Task: estimate the HSE06 result for SiO2 in P6_322, No. 182 (-1% uniaxial strain along [1-100]) (remark: doubtful).
Answer: hole mass (harmonic mean over directions) 1.604 m_e

Task: estimate the HISS result for LuGeSi in Cmcm, No. 63 (on the lattice of YGeSi).
Answer: density of states within about 0.2 eV of the Fermi level 0.312 states/eV per atom

Task: estimate the vdW-DF3-opt2 result for TiRh in P4/mmm.
Answer: volume 14.7 Å³/atom
In the lab, it shows a volume of 14.95 Å³/atom (diffraction).

Q: What does r²SCAN+SOC give for LuCuP2 in P4/nmm?
A: The volume is 16.0 Å³/atom.